compound & space group & system & theory & remark & result & expt. \\
\hline
In2GaAlS5O & Cm & -3.6% strain applied along the [010] axis & GGA-PBEsol & - & electron effective mass m* 0.19 m₀ & - \\
Sr2ScTaO6 & P4/mmm & +5.4% shear strain between [110] and [001] & PET-OMat-S+D3(BJ) (machine-learned potential) & - & energy relative to the unstrained structure 8.531 meV per atom; tangential stress 3.816 GPa & - \\
sodium ferrite & C2/m & (100) biaxial strain, ε = +0.5% & SevenNet-0+D3(BJ) (machine-learned potential) & - & energy relative to the unstrained structure 0.345 meV per atom; mean in-plane stress σ_∥ (positive = tensile) 1.023 GPa & - \\
YLuO3 & P3m1 & under biaxial strain of -3% in the (0001) plane, other dimensions fixed & r²SCAN & - & calculated band gap 5.0 eV & - \\
YAlN2 & P3m1 & - & GGA-PBE & - & calculated direct gap E_g,dir 2.457 eV & - \\
InGa3Sb2P6 & P-4m2 & - & MS2 & - & N(E) within ~0.4 eV of E_F 0.379 states/eV per atom & - \\
rubidium aluminate & Fd-3m & (111) biaxial strain, ε = +1.6% & GGA-PBEsol & doubtful & orientationally averaged effective hole mass (harmonic average) 1.490 m₀ & - \\
Hf4Sn2SiGeO16 & Pmmm & +1% strain applied along the [010] axis & GGA-PBEsol & - & calculated direct gap E_g,dir 1.667 eV & - \\
SrGdMn2O5 & I4/mmm & - & PBE+U & - & formation energy -2.8 eV/atom & - \\
Sc3InGaN5 & I4mm & - & GGA-PBEsol & - & formation energy -1.2 eV/atom & - \\
Co4GePb & P-6m2 & - & LDA & - & N(E) within ~0.2 eV of E_F 1.685 states/eV per atom; degree of spin polarisation around E_F -56.83 %; maximum local spin moment 1.030 μ_B & - \\
PdPtSbPb & P3m1 & - & PET-OMAD-S (machine-learned potential) & - & volume 21 Å^3/atom & - \\
CuCo2MnGe2 & P-3m1 & - & PET-OMat-S (machine-learned potential) & - & bulk elastic modulus 148 GPa & - \\
NiCu7 & C2/m & - & LDA & - & volume 11 Å^3/atom & - \\
beta-carborundum & - & [001] axis strained by -1.5%, remaining dimensions unchanged & GW (G0W0 from LDA) & - & calculated direct gap E_g,dir 5.662 eV & unstrained SiC (3C, F-43m): smallest direct gap 6.0 eV (298 K) \\
Ge3SiO8 & P2/m & - & rigid-ion Morse (force field) & - & volume 9 Å^3/atom & - \\
ordered Ga0.2Al0.8As & R3m & (11-20) biaxial strain, ε = -1% & PET-OMat-S (machine-learned potential) & - & volume 23 Å^3/atom & - \\
Mg2GeSiN4 & I-4 & P = 5 GPa & GGA-PBE & - & volume 11 Å^3/atom & - \\
TaMoS2Se2 & P-6m2 & (0001) biaxial strain, ε = +2.4% & PBE+D3(BJ) & - & lowest zone-center optical phonon frequency (negative if imaginary) 23.21 cm-1 & - \\
Ti5VO10 & Amm2 & - & GGA-PBEsol & doubtful & maximum local spin moment 1.526 μ_B & - \\
ordered Ta0.8Nb0.2C & R-3m & - & AM05 & - & N(E) within ~0.2 eV of E_F 0.339 states/eV per atom & - \\
beta-stannous selenide & Cmcm & under biaxial strain of +1.5% in the (010) plane, other dimensions fixed & rev-vdW-DF2 & - & calculated band gap 0.4 eV & unstrained SnSe (Pnma): band gap 0.9 eV (approximate) \\
Al2BN3 & P3m1 & at 4 GPa & r²SCAN & - & relative volume variation -1.611 % & - \\
La2O3 & P6/mmm & -1% biaxial strain in the (0001) plane & GGA-PBE & - & volume 23 Å^3/atom & unstrained La2O3 (Ia-3): volume 18.62 Å³/atom (diffraction) \\